First-principles data

Mg6Pd8BiAs (space group No. 10) / PBEsol / volume per atom: 16.1 Å³ per atom
Ba2BiI (space group No. 166) / PET-OMAD-S (machine-learned potential) / volume per atom: 45.0 Å³ per atom
Zn2Ga2S2Se3 (space group P-3m1) / PET-MAD-S 1.6+D3(BJ) (machine-learned potential) / volume per atom: 21.0 Å³ per atom
Ba3CaTa4Ir4 (space group I4mm) / r2SCAN / volume per atom: 26.8 Å³ per atom
Ti2Rh4Ni2B (space group No. 139) / MACE-MPA-0 (machine-learned potential) / volume per atom: 13.0 Å³ per atom
Ta8Ru3Zn (space group No. 123), at 8 GPa / r2SCAN / volume per atom: 16.0 Å³ per atom
PrFe2C2 (space group No. 139) / PET-OMat-S (machine-learned potential) / volume per atom: 12.2 Å³ per atom
MoPt2 (space group Immm), at 4 GPa / rev-vdW-DF2 / volume per atom: 15.0 Å³ per atom [measured: MoPt2 (Immm) at ambient pressure: volume = 14.77 Å³/atom (diffraction)]
Ta12RhAuSb2 (space group No. 25), +1.6% biaxial strain in the (001) plane / SevenNet-l3i5 (machine-learned potential) / volume per atom: 18.6 Å³ per atom
W4PdGaS8 (space group No. 216) / r2SCAN / volume per atom: 18.2 Å³ per atom
Pb2Cd3S3Se2 (space group R3m) / PET-OMat-S (machine-learned potential) / volume per atom: 31.4 Å³ per atom
Pb3GeSe4 (space group No. 139) / r2SCAN / volume per atom: 27.8 Å³ per atom
C8H4As2 (space group No. 14), at 4.5 GPa / rVV10 / volume per atom: 11.5 Å³ per atom
C16H4I4P4 (space group No. 2), at 1.5 GPa / rVV10 / volume per atom: 15.5 Å³ per atom
Li2InGaSSe3 (space group No. 1) / r2SCAN / volume per atom: 23.9 Å³ per atom
Sn3Ge3Se5Te (space group P4mm), -1.6% biaxial strain in the (001) plane / HSE06 / volume per atom: 25.3 Å³ per atom
UWN4 (space group P4/mmm), +1.5% biaxial strain in the (001) plane / SG4 / volume per atom: 10.9 Å³ per atom
CsRbMg2Bi2 (space group P4mm) / PBEsol / volume per atom: 36.4 Å³ per atom
Al2GeSe (space group No. 122), -0.8% biaxial strain in the (001) plane / HSE06 / volume per atom: 23.5 Å³ per atom
MoRu5 (space group No. 65), +2% biaxial strain in the (001) plane / r2SCAN / volume per atom: 14.2 Å³ per atom
Au2SnSb2 (space group No. 166), +3% biaxial strain in the (0001) plane / LDA / volume per atom: 23.2 Å³ per atom
Sc3Ni2Ag (space group P4/mmm), -2.4% biaxial strain in the (100) plane / PBEsol / volume per atom: 16.2 Å³ per atom
AlSeF (space group No. 12) / SevenNet-0+D3(BJ) (machine-learned potential) / volume per atom: 19.3 Å³ per atom
CrFe2Cu (space group I4/mmm) / PBEsol (remark: doubtful) / volume per atom: 11.0 Å³ per atom